First-principles data

CrWZr₄ (P4/mmm) (using the Ta₄WCr cell parameters) was studied in SCAN+rVV10, where its density of states within about 0.2 eV of the Fermi level equals 1.136 states/eV per atom, its spin polarisation near the Fermi level equals -13.06 % and its largest spin moment on one atom equals 1.434 μB. Al₂Pt₂NiCa (Cmmm) was studied in r2SCAN+rVV10, where its density of states within about 0.4 eV of the Fermi level equals 0.329 states/eV per atom and its energy of mixing from CaNi3Al2 and CaPt3Al2 in the P6/mmm structure equals -44.67 meV/atom. AlWNb (Imma) was studied in r2SCAN meta-GGA, where its volume equals 16.5 Å³/atom. Within revM11, wurtzite boron nitride (-1% (11-20) biaxial strain) is found to have a calculated smallest direct gap of 15.48 eV. Experimentally, BN (hexagonal (h-BN), P63/mmc) has a smallest direct gap of 6.45 eV (film, doped, 300 K, photocurrent excitation spectroscopy). AlCuTi₂ (Amm2) was studied in PET-OMAD-S (machine-learned potential), where its bulk modulus equals 116 GPa. Within r2SCAN meta-GGA, MoNb₃S₈ (R3m) is found to have a calculated band gap of 0.00 eV. Within r2SCAN meta-GGA, Zn2Ge2P3Bi (C2) is found to have a calculated smallest direct gap of 0.756 eV. Within DFT (PBEsol), boron trisulfide (Cmc2₁) (ε_[100] = +1%, uniaxial) is found to have a calculated smallest direct gap of 1.859 eV. Within r2SCAN meta-GGA, Ga₅P₃As₂ (I-4m2) is found to have a formation energy of -0.49 eV/atom. Within DD-RSH-CAM, AlBiF₆ (R-3) (using the BiGaF₆ cell parameters) is found to have a calculated smallest direct gap of 10.32 eV. Within DFT (PBEsol), yttrium monoaluminate (R-3c) (-1.2% (0001) biaxial strain) (remark: without LO-TO splitting) is found to have a highest zone-center phonon of 788 cm-1. Within DFT (PBEsol), YMg₂SbO₆ (R-3) is found to have a lowest optical phonon at the zone centre (negative if imaginary) of 163.6 cm⁻¹, a mean electronic relative permittivity of 3.634, a long-wavelength refractive index (mean over directions) of 1.906 and a birefringence (extraordinary less ordinary index) of 0.004. Ti₃S₂Se₄ (P3m1) (-1% (0001) biaxial strain) was studied in HSE06+D3(BJ), where its density of states within about 0.2 eV of the Fermi level equals 0.132 states/eV per atom, its energy relative to the unstrained cell equals 2.132 meV/atom and its mean in-plane stress, positive in tension equals -1.686 GPa. Lu₂Ac₂TeS₅ (Amm2) was studied in r2SCAN+D3(BJ)-ATM, where its volume equals 26.1 Å³/atom. ScYO₂ (R-3m) was studied in HSE06 hybrid DFT, where its volume equals 16.6 Å³/atom. Within DFT (PBEsol), NaInSnF6 (P312) is found to have an elastic constant C13 of 16.13 GPa, an elastic constant C33 of 22.14 GPa, an elastic constant C44 of 9.29 GPa, a Poisson's ratio (Hill average) of 0.344, a longitudinal speed of sound in a polycrystal of 2.963 km/s and a transverse speed of sound in a polycrystal of 1.446 km/s. Within EAM (force field), Al₃CoTa₂ (R-3m) (+1% strain along [11-20], no Poisson relaxation) (remark: doubtful: it relaxed to a cell whose proportions differ from the given one's by over 8%) is found to have an energy relative to the unstrained cell of 0.800 meV/atom and a uniaxial stress, positive in tension of 1.596 GPa. In₄TaHf (P4/mmm) (+1% (001) biaxial strain) was studied in DFT (PBEsol), where its volume equals 22.1 Å³/atom. Within DFT-LDA, In₃CuSb₂Te₂ (P-4m2) is found to have a volume of 31.1 Å³/atom. Within HSE06 hybrid DFT, Lu2YAlO6 (R-3) (on the lattice of La2YAlO6) is found to have a calculated band gap of 5.32 eV. Within DFT-LDA, Sb₂SeSTe (Cc) (remark: doubtful: it relaxed to a cell whose proportions differ from the given one's by over 8%) is found to have a hole mass (harmonic mean over directions) of 0.489 m_e, a shear modulus (Hill average) of 13.14 GPa, a Young's modulus (Hill average) of 33.11 GPa, a Poisson's ratio (Hill average) of 0.260 and a longitudinal speed of sound in a polycrystal of 2.660 km/s. Within optB86b-vdW, Zn₂HgCdSe₄ (P3m1) (+6.75% shear deformation between [11-20] and [1-100]) is found to have an energy relative to the unstrained cell of 5.515 meV/atom and a shear stress of 1.023 GPa. Within DFT (PBEsol), Al₃InN₃Sb (Pm) is found to have a formation energy of -0.53 eV/atom. RuRh4Ga5 (P4/mmm) was studied in SevenNet-0 (machine-learned potential), where its lowest optical phonon at the zone centre (negative if imaginary) equals 45.66 cm⁻¹.